DFT results

compound; symmetry; system; theory; result; lab value
InMoO4F; C2/m; uniaxial [001] strain of +1.5%; SCAN+rVV10; calculated Eg 4.33 eV; -
WZr2S3Se3; P3m1; -; rVV10; wavenumber of the lowest-lying optical phonon at the Brillouin zone centre (negative if imaginary) 23.71 cm⁻¹; -
wurtzite ZnS; P63mc; +6.75% shear strain between [1-100] and [0001]; DFT-PBEsol; "E(ε) − E(0) 7.759 meV atom⁻¹; shear stress τ 1.906 GPa"; -
BeZn2CdSe4; P-42m; -; r2SCAN+D4; formation energy per atom -0.81 eV atom⁻¹; -
ordered Ga0.4Al0.6P0.4As0.6; R3m; -; DFT-r2SCAN; "mass per unit volume 3.858 g/cc; avg. NN distance rNN 2.400 Å; a 3.952 Å; unit-cell parameter c 48.41 Å; average distance from the Ga site to its 4 nearest neighbors 2.416 Å"; -
ordered WS0.25Te1.75; P3m1; -; rVV10; "GH 29.83 GPa; Hill Young's modulus EH 72.62 GPa; elastic stiffness constant C11 131.1 GPa; elastic stiffness constant C12 26.26 GPa; elastic stiffness constant C13 14.64 GPa; elastic stiffness constant C33 52.22 GPa"; -
MoSbF6; R-3; -; DFT-r2SCAN; "mass per unit volume 4.363 g/cc; avg. NN distance rNN 2.076 Å"; -
LiO; P42/mnm; at 20 GPa; DFT-PBEsol; volume 7.1 A^3/atom; LiO (P63/mmc) at ambient pressure: volume = 8.37 Å³/atom (diffraction)